Calculated properties

| formula | symmetry | system | functional | result | experiment |
|---|---|---|---|---|---|
| K2MnTe2 | Ibam | - | hybrid DFT (HSE06) | computed lowest direct bandgap 3.42 eV | - |
| Tl2SnTe2 | Cm | ISPIN = 1 | r²SCAN+rVV10 | computed lowest direct bandgap 0.65 eV | - |
| NaLuO2 | C2/m | - | DFT (r2SCAN) | computed lowest direct bandgap 4.49 eV | - |
| Ba2XeO6 | P-3m1 | - | DFT (PBE) | computed lowest direct bandgap 1.63 eV | - |
| Cu2S5 | P2_1 | - | r²SCAN+rVV10 | computed lowest direct bandgap 1.16 eV | - |
| TlCuThTe3 | Cmcm | - | hybrid DFT (HSE06) | computed lowest direct bandgap 1.71 eV | - |
| K2MnS2 | Ibam | - | hybrid DFT (HSE06) | computed lowest direct bandgap 3.78 eV | - |
| HfVF6 | R-3 | - | r²SCAN+U | computed lowest direct bandgap 3.28 eV | - |
| chromium(III) chloride | P6_3/mcm | - | hybrid DFT (HSE06) | computed lowest direct bandgap 4.05 eV | CrCl3 (monoclinic layered, C2/m): optical gap = 3.1 eV (optical transmission) |
| lithium fluoride | P6_3/mmc | - | DFT (r2SCAN) | computed lowest direct bandgap 8.53 eV | LiF (NaCl structure, Fm-3m): band gap = 13.6 eV |
| Rb3Bi2Br9 | P-3m1 | - | hybrid DFT (HSE06) | computed lowest direct bandgap 3.13 eV | Rb3Bi2Br9 (orthorhombic, Pnma): band gap = 2.62 eV |
| CoVSiO5 | Cc | - | r²SCAN+U | computed lowest direct bandgap 1.48 eV | - |
| K2BaBr4 | I-42d | - | HSEsol | computed lowest direct bandgap 5.58 eV; crystallographic density Dx 3.86 g/cm^3; energy relative to competing phases 10 meV atom⁻¹ | - |
| CuMg2AlSe4 | Pmn2_1 | - | hybrid DFT (HSE06) | computed lowest direct bandgap 2.79 eV | - |
| potassium orthovanadate | I-43m | - | DFT (r2SCAN) | computed lowest direct bandgap 4.33 eV | - |
| AgScP2S6 | P-31c | - | hybrid DFT (HSE06) | computed lowest direct bandgap 3.06 eV | - |
| CsHg2Br5 | P2_1/m | - | DFT (PBE) | computed lowest direct bandgap 2.16 eV | - |
| RbPt2Te3 | R-3m | - | hybrid DFT (HSE06) | computed lowest direct bandgap 0.99 eV | - |
| BaPbMn2O6 | P63/mmc | - | DFT (r2SCAN) | computed lowest direct bandgap 2.27 eV | - |
| LiCaAs | P6_3/mmc | - | r²SCAN+rVV10 | computed lowest direct bandgap 1.77 eV | - |
| AlAsTe3 | P21/m | - | hybrid DFT (HSE06) | computed lowest direct bandgap 1.32 eV | - |
| K-dawsonite (potassium aluminum carbonate hydroxide) | - | - | hybrid DFT (HSE06) | computed lowest direct bandgap 7.40 eV | - |
| alpha-alumina | - | - | hybrid DFT (HSE06) | computed lowest direct bandgap 8.10 eV | band gap = 8.8 eV (α (sapphire)) |
| K2Al2As2O7 | P-3m1 | - | hybrid DFT (HSE06) | computed lowest direct bandgap 5.71 eV | - |